We ran r²SCAN on Mg7Au in Im-3m and found that its net magnetic moment is 0.00 μB/atom. When Ba2ZnS3 in Pnma is calculated with r2SCANh, the net magnetic moment is 0.00 μB/atom. We ran r2SCANh on MgCN2 in I-4m2 and found that its net magnetic moment is 0.00 μB/atom. When (C3H6O)(Br2) in C2/c is calculated with r2SCAN+D4, the net magnetic moment is 0.00 μB/atom. When CoMnS2 in Pmc21 is calculated with r2SCAN+rVV10, the net magnetic moment is 0.50 μB/atom. We ran r²SCAN on K3NiO2(O2)2 in C2/c and found that its net magnetic moment is 0.30 μB/atom. We ran r²SCAN on alpha-Nb2C in Pnma and found that its net magnetic moment is 0.00 μB/atom. We ran r2SCAN+rVV10 on α-SrCr2O4 and found that its net magnetic moment is 0.00 μB/atom. When LiBa3Pd in P6_3/mmc is calculated with r2SCAN+rVV10, the net magnetic moment is 0.00 μB/atom. We ran r2SCAN+U on tetragonal zircon BiVO4 and found that its net magnetic moment is 0.00 μB/atom. We ran r²SCAN on KMo3Se3 in P6_3/m and found that its net magnetic moment is 0.00 μB/atom. When KPt2ScO6 in C2/m is calculated with r²SCAN, the net magnetic moment is 0.00 μB/atom. We ran r²SCAN on MnNi2Zn2 in R-3m and found that its net magnetic moment is 0.91 μB/atom. We ran r²SCAN on Cs3AgCl4 in C2 and found that its net magnetic moment is 0.00 μB/atom. We ran r²SCAN on MnCoIr2 in P4/mmm and found that its net magnetic moment is 0.11 μB/atom. When ZrRu2Be in Fm-3m is calculated with r²SCAN, the net magnetic moment is 0.00 μB/atom. Experiment gives MnCoSb (Fm-3m) a saturation moment per atom of 1.333 μB (magnetization). When MnCoSb in Fm-3m is calculated with r²SCAN, the net magnetic moment is 1.22 μB/atom. When WReO6 in Fm-3m is calculated with GGA-PBE, the net magnetic moment is 0.00 μB/atom. When NbI5 in P6_3/mmc is calculated with optB86b-vdW, the net magnetic moment is 0.00 μB/atom. We ran HSE on Li4NF in I4_1/a and found that its net magnetic moment is 0.00 μB/atom. We ran r²SCAN on FeNiBe2 in P4/mmm and found that its net magnetic moment is 0.53 μB/atom. When Li2IrSb in P4/nmm is calculated with r²SCAN, the net magnetic moment is 0.00 μB/atom. When LaCoSb2 in P4/nmm is calculated with GGA-PBE, the net magnetic moment is 0.00 μB/atom. When MnSe in P-43m is calculated with r2SCAN+rVV10, the net magnetic moment is 1.25 μB/atom.